PBE predicts that CoIr [R-3m] ((0001)-plane biaxial strain: -0.75%) (remark: not the ground state) has a lattice parameter a of 2.644 Å, a c-axis length of 12.66 Å, a ρ of 16.32 g cm⁻³, a mean NN distance of 2.605 Å, a shortest center-to-vertex distance in the Co coordination polyhedron of 2.605 Å and a distance from cobalt to the furthest atom in its first coordination sphere of 2.644 Å.

In the lab, CMnO3 (R-3c) shows a = 4.768, c = 15.635 Å (calcite type) and a density of 3.7 g/cm³ (hexagonal, 298 K). PBE gives rhodochrosite (CMnO3) a lattice parameter a of 4.806 Å, a c-axis length of 15.76 Å, a ρ of 3.633 g cm⁻³, a mean NN distance of 1.481 Å, a shortest center-to-vertex distance in the C coordination polyhedron of 1.300 Å and a distance from carbon to the furthest atom in its first coordination sphere of 1.300 Å.

As measured, NiSi (Pmmn) has a = 3.021 Å (synchrotron powder XRD, on the paper's own axes). As measured, unstrained NiSi (orthorhombic, Pnma) has a density of 5.92 g/cm³ (theoretical density). PBE predicts that NiSi [Pmmn] ((001)-plane biaxial strain: +1.2%) has a lattice parameter a of 3.067 Å, a cell length b of 3.318 Å, a c-axis length of 4.683 Å, a ρ of 6.046 g cm⁻³, a mean NN distance of 2.341 Å and a shortest center-to-vertex distance in the Ni coordination polyhedron of 2.341 Å.

PBE+U predicts that Cs2Fe3K2O6 [C2/m] has a lattice parameter a of 10.30 Å, a cell length b of 6.448 Å, a c-axis length of 8.234 Å and an interaxial angle β in the conventional cell of 92.00 °.